Computed values

Crystal & Space group & Case & Method & Remark & Result & experiment \\
\hline
ZnAl2O4 spinel & Fd-3m & -2.4% biaxial strain in the (001) plane & rigid-ion Morse (force field) & - & volume 9.2 A^3/atom & unstrained ZnAl2O4 (Fd-3m): volume = 9.44 Å³/atom (diffraction) \\
Al2PSb & R3m, rhombohedral & - & GW (G0W0 from PBE) & - & theoretical electronic band gap 1.16 eV & - \\
W (tungsten) & - & ε_biax = -3% in the (001) plane & GGA-PBE & - & volume 15.5 A^3/atom & unstrained W (Im-3m): volume = 15.85 Å³/atom (diffraction) \\
WMoTe4 & - & sheet, isotropic in-plane strain of +2.4% & GGA-PBEsol & - & work function φ 4.61 eV & - \\
InVO4 & Cmmm & - & GGA-PBEsol & - & theoretical direct gap E_g,dir 0.628 eV & - \\
antifluorite magnesium stannide & - & - & r²SCAN & - & volume 25.6 A^3/atom & volume = 25.80 Å³/atom (diffraction) \\
VFe2Sn & Fm-3m, cubic & - & GGA-PBEsol & not the ground state & theoretical electronic band gap 0.00 eV & - \\
NbSSe & P-6m2, hexagonal & +3% [0001] uniaxial strain, lateral dimensions fixed & LDA & - & theoretical electronic band gap 0.00 eV & - \\
B31 nickel monosilicide & - & - & PET-OMat-S (machine-learned potential) & - & volume 12.1 A^3/atom & volume = 12.09 Å³/atom (diffraction) \\
Ta3VO10 & Amm2, orthorhombic & ε_biax = -0.8% in the (001) plane & GGA-PBEsol & - & E_strain 1.110 meV atom⁻¹; mean in-plane stress (negative in compression) -1.381 GPa & - \\
Bi2FeAlO6 & P4/mmm, tetragonal & - & MACE-MPA-0 (machine-learned potential) & - & shear modulus (VRH average) 88.59 GPa; Hill-averaged Young's modulus 217.9 GPa; C11 268.1 GPa; C12 56.82 GPa; C13 82.43 GPa; C33 231.1 GPa & - \\
In2Ga3BSb6 & P3m1, trigonal & - & PET-MAD-S 1.6 (machine-learned potential) & - & bulk elastic modulus 49 GPa & - \\
LiSbS2 & C2/c, monoclinic & - & GGA-PBE & doubtful: it includes the strain energy of another functional's geometry & energy difference ΔE with respect to the P-3m1 phase -54.08 meV atom⁻¹ & - \\
CoNiCuIn & F-43m, cubic & constrained to the CoNiCuAl lattice & RPBE & - & net magnetization 0.19 μB/atom & - \\
Ru4CoNiAl6 & Cmmm, orthorhombic & - & LDA & - & net magnetization 0.02 μB/atom & - \\
Sn2Si3 & Cm, monoclinic & ε_biax = -2% in the (001) plane & GGA-PBE & - & volume 25.8 A^3/atom & - \\
NaAgSc2Te4 & P4/mmm, tetragonal & - & GGA-PBE & - & ρ 5.651 g/cm^3; mean nearest-neighbour (NN) spacing 2.972 Å; lattice constant a 6.012 Å; c lattice constant 5.943 Å; average distance from the Ag site to its 6 nearest neighbors 2.995 Å & - \\
AlBNAs & P-6m2 & -2% uniaxial strain along [11-20] & PBE+D3(BJ) & - & E_strain 7.018 meV atom⁻¹; uniaxial stress σ (positive in tension) -7.394 GPa & - \\
PbC2O4 & P-1 & +1% biaxial strain in the (001) plane & vdW-DF-cx & - & theoretical direct gap E_g,dir 2.745 eV & - \\
AuAlSe2 & Pmn2_1, orthorhombic & +2.4% [100] uniaxial strain, lateral dimensions fixed & PBE0@PBE & - & theoretical electronic band gap 1.75 eV & - \\
MgTlH3 & Pm-3m, cubic & ε_biax = +2% in the (110) plane & GGA-PBE & - & ρ 5.659 g/cm^3; mean nearest-neighbour (NN) spacing 2.197 Å; d_min(Tl–first shell) 2.833 Å; maximum first-shell bond length around thallium 2.913 Å; out-of-plane strain normal to (110) -0.817 % & - \\
SnSi3O8 & Immm, orthorhombic & - & PBE0@PBE & - & theoretical electronic band gap 6.31 eV & - \\
TiSiC2 & P6_3mc, hexagonal & ε_biax = +1.6% in the (11-20) plane, all other strains zero & GGA-PBE & - & theoretical direct gap E_g,dir 1.222 eV & - \\
Sc3InN4 & Cmmm, orthorhombic & - & GLLB-SC & - & harmonic average of the effective mass of holes over crystal directions 0.575 m0 & - \\